Calculated properties

| formula | symmetry | case | method | remark | result | lab value |
|---|---|---|---|---|---|---|
| Co₃Ag₂Ru₃ | P3m1 | on the lattice of Co3Ag2Cu3 | PET-OMat-S (machine-learned potential) | - | lowest q = 0 optical phonon frequency ν_opt (minus sign if imaginary) 42.01 cm-1 | - |
| SrCr₂C₂ | I4/mmm | +1% biaxial strain in the (001) plane, other dimensions held | HSE06 | - | computed E_gap 0.0 eV | - |
| cubic perovskite BaNbO3 | Pm-3m | - | PBEsol+DMFT | - | maximum long-time d-shell magnetic moment in the paramagnetic phase 0.202 μB; largest instantaneous d-shell magnetic moment 1.488 μB; quasiparticle mass renormalisation 1.254 | - |
| Ti3STe5 | P3m1 | on the lattice of Hf3STe5 | r²SCAN+rVV10 | - | lowest q = 0 optical phonon frequency ν_opt (minus sign if imaginary) 15.03 cm-1 | - |
| Mg₂ZnN₂ | I4/mmm | - | LC-ωPBE | - | computed E_g^dir 6.291 eV | - |
| BaWF₆ | Fm3̄m | - | SevenNet-l3i5 (machine-learned potential) | without LO-TO splitting | highest Γ-point phonon frequency 598 cm-1 | - |
| In₃BN₃P | P3m1 | -1% biaxial strain in the (11-20) plane | N12 | without LO-TO splitting | highest Γ-point phonon frequency 964 cm-1 | - |
| ZnHfO₃ | R3c | - | HSE06 | - | computed E_gap 5.4 eV | - |
| VNb₂ | Cmmm | - | PET-MAD-S 1.6 (machine-learned potential) | - | bulk modulus 136 GPa | - |
| CuSbSn | P4/nmm | - | GGA-PBEsol | - | cell volume per atom 22 Å3/atom | - |
| LiInS₂ | P3m1 | - | SOGGA | - | cell volume per atom 20 Å3/atom | LiInS2 (Pna21): volume = 22.43 Å³/atom (diffraction) |
| Y₃InN | Pm3̄m | - | WC | - | near-Fermi-level density of states (DOS, window half-width ≈ 0.2 eV) 0.380 states/eV per atom | - |
| ZrNiCuAl | P6̄m2 | - | vdW-DF3-opt1 | - | cell volume per atom 15 Å3/atom | - |
| Ge₅SSe₂Te₂ | R3m | - | GGA-PBEsol | - | lowest q = 0 optical phonon frequency ν_opt (minus sign if imaginary) -92.66 cm-1 | - |
| MoSi2 | P4/mmm | - | MS-B86bl | doubtful: it includes the strain energy of another functional's geometry | E_f 0.3 eV/atom | MoSi2 (tetragonal, I4/mmm): formation enthalpy = -131.9 kJ/mol |
| KAgC₂ | P4/mmm | - | OFR2 | - | cell volume per atom 23 Å3/atom | - |
| PbMgSSe | C2/m | - | GGA-PBEsol | - | directionally averaged hole effective mass (harmonic mean) 0.506 m_e | - |
| MgHg₂Se₃ | P6₃mc | on the lattice of MgCd2Se3 | HSE06 | - | computed E_gap 0.7 eV | - |
| CoSnO₂ | P6₃/mmc | - | HISS | - | computed E_gap 0.0 eV | - |
| InAl₄P₃As₂ | I4̄m2 | - | PET-MAD-S 1.6 (machine-learned potential) | - | C44 52.90 GPa; Poisson's ratio (Hill) 0.261; empirically estimated Vickers hardness 6.159 GPa; polycrystalline longitudinal elastic wave velocity v_l 6.050 km s⁻¹; polycrystalline shear wave velocity 3.440 km s⁻¹; θ_D^el 403.7 K | - |
| Ti₃V₃C₂N₄ | P3m1 | - | HSE06 | - | E_f -1.2 eV/atom | - |
| Ga3PAs2 | I-4m2 | +2.4% biaxial strain in the (001) plane, other dimensions held | GFN1-xTB (tight binding) | - | strain energy per atom 10.81 meV per atom; average of the two in-plane principal stresses (tension taken as positive) 2.902 GPa | - |
| TaNb₅C₃ | R3 | - | r²SCAN | - | near-Fermi-level density of states (DOS, window half-width ≈ 0.2 eV) 0.279 states/eV per atom | - |
| Ge₆S₂Se₃Te | C2/m | - | HISS+SOC | doubtful: so small a gap may close between the k-points | computed E_gap 0.1 eV | - |
| LuAlO₃ | Imma | - | DD-PBE0 | - | computed E_g^dir 6.857 eV | - |
| Cs₂MgI₄ | I4/mmm | - | BLYP | - | arithmetic mean of the Voigt and Reuss shear moduli 4.06 GPa; aggregate Young's modulus Y (VRH) 10.49 GPa; C11 14.16 GPa; C12 3.84 GPa; C13 6.02 GPa | - |
| KNa2BN2 | I4/mmm | - | LDA | - | cell volume per atom 14 Å3/atom | - |
| Co₃Si | Pm3̄m | - | MACE-MPA-0 (machine-learned potential) | - | E_f -0.3 eV/atom | - |
| Nb₂Mo₄IrAl | Pm | - | GGA-PBEsol | - | bulk modulus 245 GPa | - |
| BaMgBiH | P3m1 | - | r²SCAN | - | directionally averaged hole effective mass (harmonic mean) 0.591 m_e | - |
| LaBiV₂O₈ | I4̄m2 | - | PET-MAD-S 1.6+D3(BJ) (machine-learned potential) | - | mixing enthalpy with respect to I41/amd BiVO₄ and I41/amd LaVO₄ 10.10 meV per atom | - |
| ZrTiSe4 | P2/m | -1% uniaxial strain along [010] | HSE06+D3(BJ) | - | cell volume per atom 22 Å3/atom | unstrained ZrTiSe4 (P2/m): volume = 23.13 Å³/atom (diffraction) |